Calculated properties

Q: What does HSE06 give for an Au substitutional on Mg in orthorhombic Li₂MgBr₄ (space group Cmmm) (substituted fraction x = 1/8)?
A: The unit cell dimension a is 7.865 Å, the b-axis lattice constant is 10.96 Å, the c is 3.896 Å, the average nearest-neighbor distance at the 6-coordinate dopant site is 2.752 Å and the relative change in volume per atom is 0.562 %.

Q: What does r²SCAN give for monoclinic Rb₂Zn₃O₄ (space group C2/c)?
A: The unit cell dimension a is 15.22 Å, the b-axis lattice constant is 6.488 Å and the c is 5.743 Å.

Task: estimate the rVV10 result for monoclinic HfSeTe (space group Cm).
Answer: unit cell dimension a 14.67 Å, b-axis lattice constant 3.892 Å and c 9.577 Å

Q: What does r²SCAN give for a Sc substitutional on Zn in zinc selenide (ZnSe) (substituted fraction x = 1/16)?
A: The unit cell dimension a is 5.702 Å, the average nearest-neighbor distance at the 4-coordinate dopant site is 2.616 Å and the relative change in volume per atom is 1.961 %.

Q: What does r²SCAN give for a Mn substitutional on Mo in hexagonal NbMoCN (space group P-6m2) (substituted fraction x = 1/8)?
A: The unit cell dimension a is 2.946 Å, the c is 11.34 Å, the average nearest-neighbor distance at the 6-coordinate dopant site is 2.152 Å and the relative change in volume per atom is -0.705 %.

Q: What does r²SCAN give for a Bi substitutional on vanadium in paramontroseite vanadium dioxide (substituted fraction x = 1/8)?
A: The unit cell dimension a is 10.02 Å, the b-axis lattice constant is 2.902 Å, the c is 4.953 Å, the average nearest-neighbor distance at the 6-coordinate dopant site is 2.345 Å and the relative change in volume per atom is 11.71 %.

Task: estimate the r²SCAN result for an Y substitutional on Ti (13-fold site) in rhombohedral Ti₂Fe₃As₂ (space group R3m) (doped with 12.5% yttrium).
Answer: unit cell dimension a 4.047 Å, c 19.60 Å, average nearest-neighbor distance at the 13-coordinate dopant site 2.757 Å and relative change in volume per atom 2.982 %

Q: What does r²SCAN give for an As substitutional on Te in NiAs-type palladium monotelluride (substituted fraction x = 1/24)?
A: The unit cell dimension a is 4.168 Å, the c is 5.728 Å, the average nearest-neighbor distance at the 6-coordinate dopant site is 2.683 Å and the relative change in volume per atom is -0.788 %.

Task: estimate the r²SCAN result for a Ga substitutional on Ta in L12 TaCo₃ (substituted fraction x = 1/8).
Answer: unit cell dimension a 3.590 Å, average nearest-neighbor distance at the 12-coordinate dopant site 2.518 Å and relative change in volume per atom -0.828 %

Task: estimate the r²SCAN result for NbCoAs (space group Pnma).
Answer: unit cell dimension a 6.280 Å, b-axis lattice constant 3.719 Å and c 7.107 Å

Q: What does PBEsol give for tetragonal La₂Fe₂O₃S₂ (space group I4/mmm)?
A: The unit cell dimension a is 3.941 Å, the c is 17.62 Å, the crystal density is 6.088 g cm⁻³, the ⟨dNN⟩ is 2.259 Å and the minimum interatomic distance is 1.971 Å.
When it is measured, a = 4.044, c = 17.895 Å (body-centred tetragonal layered oxychalcogenide, 300 K, neutron powder diffraction).

Q: What does r²SCAN give for a Pd substitutional on Ir in L12 TaIr₃ (substituted fraction x = 1/24)?
A: The unit cell dimension a is 3.899 Å, the average nearest-neighbor distance at the 12-coordinate dopant site is 2.769 Å and the relative change in volume per atom is 0.090 %.

Q: What does r²SCAN give for orthorhombic Sr₂CaGa₂Ge₂ (space group Immm)?
A: The unit cell dimension a is 4.164 Å, the b-axis lattice constant is 4.698 Å, the c is 18.93 Å, the crystal density is 4.483 g cm⁻³, the ⟨dNN⟩ is 2.809 Å and the minimum interatomic distance is 2.387 Å.

Task: estimate the PBEsol result for a (100)-cut slab of La₂Ru₂Ga₂C (slab thickness of about 13 Å, surface indexed in the ordered cell).
Answer: unit cell dimension a 4.252 Å, b-axis lattice constant 7.354 Å, ⟨dNN⟩ 2.278 Å and geometric thickness (center to center of the outermost atoms) 11.49 Å

Q: What does r²SCAN give for monoclinic Ag₅Al₇ (space group Pm)?
A: The unit cell dimension a is 5.677 Å, the b-axis lattice constant is 3.951 Å and the c is 9.222 Å.

Task: estimate the r²SCAN result for an Al substitutional on In (next to 1 N) in orthorhombic In₄NPAs₂ (space group Pmm2) (substituted fraction x = 1/16).
Answer: unit cell dimension a 4.066 Å, b-axis lattice constant 8.175 Å, c 5.691 Å, mean shortest interatomic distance from the doping site 1.895 Å and relative change in volume per atom -1.641 %

Task: estimate the r²SCAN result for TiTaCr4 (space group F-43m).
Answer: unit cell dimension a 6.856 Å

Task: estimate the r²SCAN result for AgCu2 (space group I4/mmm).
Answer: unit cell dimension a 2.747 Å and c 10.68 Å

Q: What does PBEsol give for hexagonal TiVInC (space group P6₃mc)?
A: The unit cell dimension a is 3.048 Å, the c is 13.71 Å, the crystal density is 6.793 g cm⁻³, the ⟨dNN⟩ is 2.263 Å and the minimum interatomic distance is 2.033 Å.

Q: What does r²SCAN give for a Bi substitutional on As in tetragonal Ga₃PAsSb (space group P-4m2) (substituted fraction x = 1/4)?
A: The unit cell dimension a is 4.108 Å, the c is 17.39 Å, the average nearest-neighbor distance at the 4-coordinate dopant site is 2.660 Å and the relative change in volume per atom is 2.861 %.

Task: estimate the r²SCAN result for triclinic Y₃RhGe₃ (space group P-1).
Answer: unit cell dimension a 4.256 Å, b-axis lattice constant 5.780 Å and c 13.17 Å

Q: What does r²SCAN give for a N substitutional on O in rhombohedral La₃SnO (space group R-3m) (substituted fraction x = 1/7)?
A: The unit cell dimension a is 7.166 Å, the c is 8.777 Å, the average nearest-neighbor distance at the 6-coordinate dopant site is 2.514 Å and the relative change in volume per atom is 0.390 %.

Task: estimate the r²SCAN result for tetragonal Nb₄Ru₅Zn (space group P4/mmm).
Answer: unit cell dimension a 3.155 Å and c 15.39 Å

Q: What does r²SCAN give for an I substitutional on Te in rhombohedral KYTe₂ (space group R-3m) (substituted fraction x = 1/14)?
A: The unit cell dimension a is 4.486 Å, the c is 24.52 Å, the average nearest-neighbor distance at the 6-coordinate dopant site is 3.430 Å and the relative change in volume per atom is -0.254 %.